{"formula": "B2 NiTi", "measured": "NiTi (P21/m): volume = 13.64 Å³/atom (diffraction)", "xc": "EAM (force field)", "volume [Å³/atom]": 14}
{"formula": "PbSn2C3", "sg": "P3m1", "case": "-1% uniaxial strain along [0001]", "xc": "DFT (PBEsol)", "energy relative to the unstrained cell [meV/atom]": 1.430, "uniaxial stress, positive in tension [GPa]": -2.548}
{"formula": "ordered In₀.₇₅Ga₀.₂₅Sb", "sg": "P3m1", "xc": "PBE+D3(BJ)", "remark": "doubtful: it includes the strain energy of another functional's geometry", "formation energy [eV/atom]": 0.0}
{"formula": "PrCu₃C₂ (praseodymium copper carbide)", "sg": "P6/mmm", "xc": "DFT-LDA", "spin polarisation near the Fermi level [%]": 73.06, "largest spin moment on one atom [μB]": 2.062}
{"formula": "Ag₃AsLi₃Sb", "sg": "P3m1", "xc": "DFT (PBE)", "density of states within about 0.2 eV of the Fermi level [states/eV per atom]": 0.080}
{"formula": "ZrWN2", "sg": "P-6m2", "xc": "r2SCAN meta-GGA", "density of states within about 0.2 eV of the Fermi level [states/eV per atom]": 0.131}
{"formula": "ordered Ge₀.₆₂₅Si₀.₃₇₅", "sg": "P3m1", "case": "under uniaxial strain of -3.6% in the [0001] direction, other dimensions fixed", "xc": "GFN1-xTB (tight binding)", "energy relative to the unstrained cell [meV/atom]": 14.26, "uniaxial stress, positive in tension [GPa]": -5.582}
{"formula": "ordered Ta₅Ge₁.₅Si₁.₅", "sg": "Fmm2", "case": "+2.4% uniaxial deformation along [100]", "xc": "MACE-MPA-0 (machine-learned potential)", "volume [Å³/atom]": 16}
{"formula": "BiCrTiO₅ (bismuth chromium titanium oxide)", "sg": "C2/m", "xc": "r2SCAN meta-GGA", "net magnetic moment [μB/atom]": 0.0}
{"formula": "BaHgO₂ (barium mercury oxide)", "sg": "R-3m", "case": "+0.8% uniaxial deformation along [1-100]", "xc": "HSE06@PBE", "calculated smallest direct gap [eV]": 4.190}
{"formula": "Al₂As₃Ga₄P₃", "sg": "P1", "case": "under uniaxial strain of -3% in the [010] direction, other dimensions fixed", "xc": "DFT (PBEsol)", "hole mass (harmonic mean over directions) [m_e]": 0.205, "energy relative to the unstrained cell [meV/atom]": 9.185, "uniaxial stress, positive in tension [GPa]": -4.651}
{"formula": "manganese(IV) oxide (MnO₂)", "sg": "P4₂nm", "case": "(001) plane strained biaxially by +2%, remaining dimensions unchanged", "xc": "DFT (PBE)", "mean distance to the nearest neighbour [Å]": 1.884, "shortest distance from Mn to its first shell of neighbours [Å]": 1.884, "longest distance from Mn to its first shell of neighbours [Å]": 1.961}
{"formula": "CuAu-ordered In₀.₅Ga₀.₅Sb", "case": "-1.2% uniaxial deformation along [100]", "xc": "DFT (PBEsol)", "lowest optical phonon at the zone centre (negative if imaginary) [cm⁻¹]": 40.61}
{"formula": "2H-carborundum", "case": "(0001) in-plane biaxial strain of -1%", "measured": "unstrained SiC (α (2H), P63mc): density = 3.18 g/cm³ (single crystal, whiskers); unstrained SiC (α, wurtzite, P63mc): a = 3.081, c = 5.039 Å", "xc": "DFT (PBEsol)", "lattice constant a [Å]": 3.047, "lattice constant c [Å]": 5.061, "density [g/cm³]": 3.273, "mean distance to the nearest neighbour [Å]": 1.870, "shortest distance from Si to its first shell of neighbours [Å]": 1.870, "longest distance from Si to its first shell of neighbours [Å]": 1.895}
{"formula": "manganese monophosphide (MnP)", "sg": "P6₃/mmc", "case": "lattice parameters set to MnAs values", "measured": "unstrained MnP (Pnma): saturation moment per atom = 0.645 μB (0 K)", "xc": "DFT (PBEsol)", "net magnetic moment [μB/atom]": 1.3}
{"formula": "WMo₂S₆ (tungsten molybdenum sulfide)", "sg": "P3m1", "case": "+2% uniaxial deformation along [11-20]", "xc": "PBE0@PBE", "calculated band gap [eV]": 1.9}
{"formula": "Ba2BiTaO6", "sg": "P4/mmm", "case": "at 8 GPa", "xc": "CHGNet 0.3.0 (machine-learned potential)", "volume [Å³/atom]": 15}
{"formula": "BeCd3Zn3Se7", "sg": "R3m", "xc": "PET-OMAD-S (machine-learned potential)", "volume [Å³/atom]": 24}
{"formula": "δ-vanadium(III) nitride", "case": "lattice parameters set to TiN values", "xc": "DFT (PBEsol)", "net magnetic moment [μB/atom]": 0.0}
{"formula": "NaAgCl₂ (sodium silver chloride)", "sg": "P4/mmm", "xc": "HSE06 hybrid DFT", "calculated band gap [eV]": 2.9}
{"formula": "CsMnSb (cesium manganese antimonide)", "sg": "P4/nmm", "measured": "ordered moment = 4.31 μB (for Mn, at 10 K, by neutron diffraction)", "xc": "DFT (PBE)", "largest spin moment on one atom [μB]": 4.131}
{"formula": "quaternary Heusler CoCrFeGa", "xc": "DFT-LDA", "remark": "doubtful: the cells may be in different spin or electronic states, so their differences needn't come from the stated change", "largest spin moment on one atom [μB]": 1.478}
{"formula": "ordered Cd₀.₅Zn₀.₅S", "sg": "I-42d", "xc": "HSE06@PBE", "calculated smallest direct gap [eV]": 2.401}
{"formula": "NaCoF3", "sg": "Cmcm", "xc": "WC", "remark": "doubtful: it includes the strain energy of another functional's geometry", "formation energy [eV/atom]": -2.1}